Computed values

GGA-PBE predicts that the point defect Ge_Si in CaCu2Si2 (I4/mmm, No. 139) (25% Ge doping) has a density of states within about 0.4 eV of the Fermi level of 0.321 states/eV per atom.
PET-MAD-S 1.6 (machine-learned potential) predicts that the point defect Vac_B[0] in molybdenum tetraboride (Immm, No. 71) (in the boron-rich limit, using a cell of 25 atoms) has a formation energy of 2.26 eV.
Measurements on CdTe (F-43m) find a volume of 34.01 Å³/atom (diffraction). PET-MAD-S 1.6 (machine-learned potential) gives cadmium telluride a volume of 35.2 Å³ per atom.
DFT-LDA gives the AuSn2(111) surface (Fm-3m, No. 225) (15.4 Å thick layer) (remark: doubtful) a density of states within about 0.2 eV of the Fermi level of 0.549 states/eV per atom.
GGA-PBEsol gives the point defect N_C (site 5 of 8) in 24R-silicon carbide (R3m, No. 160) (4.17% N doping) (remark: doubtful) a net spin moment of the cell of 0.249 μB and a largest spin moment on one atom of 0.009 μB.
GGA-PBEsol predicts that the BaPtZnGa(11-20) surface (R3m, No. 160) (4.4 Å thick layer) has a work function of 2.73 eV.
HSE06@PBE predicts that an ultrathin sheet of Ga2TeSe (R3m, No. 160) (N = 2 layers) (remark: doubtful) has an ionization potential of 5.18 eV.
rSCAN gives a sheet of MoSeTe (P63mc) (2 layers) (remark: doubtful) an electron affinity of 3.56 eV.
PBE0@PBE predicts that a sheet of Sn3S4Se2 (C2/m) (1 layer) has an electron affinity of 4.67 eV.
SevenNet-l3i5 (machine-learned potential) predicts that LaLuAl2O6 (R3, No. 146) has a volume of 10.8 Å³ per atom.
GGA-PBE predicts that a neutral Ti vacancy in Ti2Cd (I4/mmm) (27-atom cell) has a density of states within about 0.4 eV of the Fermi level of 0.925 states/eV per atom.
r²SCAN predicts that Si substituting for P in a sheet of MnPTe3 (1 in 6) has a density of states within about 0.4 eV of the Fermi level of 0.311 states/eV per atom, a spin polarisation near the Fermi level of 44.91 %, a net spin moment of the cell of 27.11 μB and a largest spin moment on one atom of 4.244 μB.
GGA-PBEsol gives the point defect Nb_W (site 2 of 2) in WMoSi4 (P2, No. 3) (sublattice concentration 1/6) a substitution energy of -0.89 eV.
GGA-PBEsol gives InAlO3 (Cm, No. 8) a formation energy of -2.23 eV per atom.
PET-MAD-S 1.6 (machine-learned potential) predicts that Ta2Nb2As3P (P1, No. 1) has a transverse speed of sound in a polycrystal of 3.117 km/s and an elastic Debye temperature of 400.5 K.
GGA-PBE gives the (100) surface of SnSiO4 (P-421m) (6.7 Å film) (remark: doubtful: it includes the strain energy of another functional's geometry) a surface energy of 0.91 J/m².
Experiment gives Fe (Im-3m) an ordered moment of 2.175 μB (α, for Fe, 300 K, spin moment). GGA-PBE gives bcc iron (Im-3m, No. 229) a density of states within about 0.2 eV of the Fermi level of 0.961 states/eV per atom, a mean Fermi velocity of 3.951 10⁵ m/s, a spin polarisation near the Fermi level of 47.38 % and a largest spin moment on one atom of 2.236 μB.
GGA-PBEsol predicts that the point defect O_i[0] in AlBN2 (P3m1, No. 156) (-1.6% biaxial strain in the (0001) plane, 36-atom supercell) has a largest shift of a host atom of 0.613 Å.
DFT-LDA gives CsRbPdCl6 (F-43m, No. 216) a formation energy of -1.54 eV per atom.
GGA-PBEsol predicts that the W2Mo(001) surface (I4/mmm, No. 139) (18.9 Å thick layer) has a surface energy of 4.39 J/m².
GGA-PBE gives the Ba2LaTaO6(010) surface (C2/m, No. 12) (6.1 Å thick layer) an electron affinity of 1.59 eV.
PBE+D3(BJ) predicts that In4Se3S (Pmn2_1, No. 31) has a lattice constant a of 3.995 Å, a lattice constant b of 6.914 Å, a lattice constant c of 16.66 Å, a density of 5.257 g/cm³, a mean distance to the nearest neighbour of 2.615 Å and a mean spacing of the layers of 8.328 Å.
In the lab, Sc2Si2O7 (C2/m) shows a volume of 11.47 Å³/atom (diffraction). PW91 predicts that thortveitite-type scandium disilicate has a volume of 11.7 Å³ per atom.
In the lab, Cs2TeCl6 (Fm-3m) shows a volume of 31.69 Å³/atom (diffraction). MACE-MPA-0 (machine-learned potential) gives vacancy-ordered double perovskite cesium hexachlorotellurate a volume of 36.0 Å³ per atom.